PBEsol predicts that AsPPd2Sr [#42] has a cell volume per atom of 18.3 Å3/atom. PET-OMat-S (machine-learned potential) gives palladium nickel germanide (PdNiGe2) [#26] a cell volume per atom of 15.1 Å3/atom. PET-OMat-S (machine-learned potential) gives manganese iron cobalt boride (Mn3FeCo4B4) [#38] a cell volume per atom of 8.8 Å3/atom. PBEsol predicts that GeO3Zn [#12] has a cell volume per atom of 10.5 Å3/atom. SevenNet-0 (machine-learned potential) predicts that TaCu intermetallic [#166] has a cell volume per atom of 15.8 Å3/atom. Stillinger-Weber (force field) gives HgSe4TeZn4 [#44] a cell volume per atom of 25.0 Å3/atom. PBE+D3(BJ) predicts that tin zinc oxide (Sn3ZnO4) [#25] has a cell volume per atom of 17.4 Å3/atom. r2SCAN predicts that ScInAl6N8 [Cm] has a cell volume per atom of 11.5 Å3/atom. SevenNet-0 (machine-learned potential) predicts that TiIn3 intermetallic [#44] has a cell volume per atom of 22.4 Å3/atom. PET-OMat-S (machine-learned potential) gives vanadium cobalt silicide (VCoSi) [#216] a cell volume per atom of 13.3 Å3/atom. When VCoSi (Pnma) is measured, the volume is 12.23 Å³/atom (293 K, diffraction). PBEsol gives MgCd3Zn2O6 [Cm] a cell volume per atom of 11.5 Å3/atom. PBE predicts that BaTe3 [P-421m] has a cell volume per atom of 35.7 Å3/atom. PBEsol gives MoNbO8VW [#47] (remark: doubtful) a cell volume per atom of 10.8 Å3/atom. PBEsol gives tungsten molybdenum silicide (WMo2Si6) [#21] a cell volume per atom of 13.3 Å3/atom. PBE+D3(BJ) predicts that IO3 [#2] has a cell volume per atom of 14.0 Å3/atom. r2SCAN gives ordered Cs0.25Rb0.75Au [#229] a cell volume per atom of 35.8 Å3/atom.